Computed values

formula, symmetry, theory, result, expt.
Ni, -, DFT (LDA), density of states within about 0.2 eV of the Fermi energy 1.669 states/eV per atom; mean Fermi velocity ⟨v_F⟩ 2.832 10⁵ m/s; degree of spin polarisation around E_F -77.87 %; maximum site-projected spin moment 0.576 μ_B, "ordered moment = 0.6 μB (for Ni, reduced to saturation at 0 K)"
CuInF4, "Cmmm, #65", PW91, computed band gap 0.00 eV, -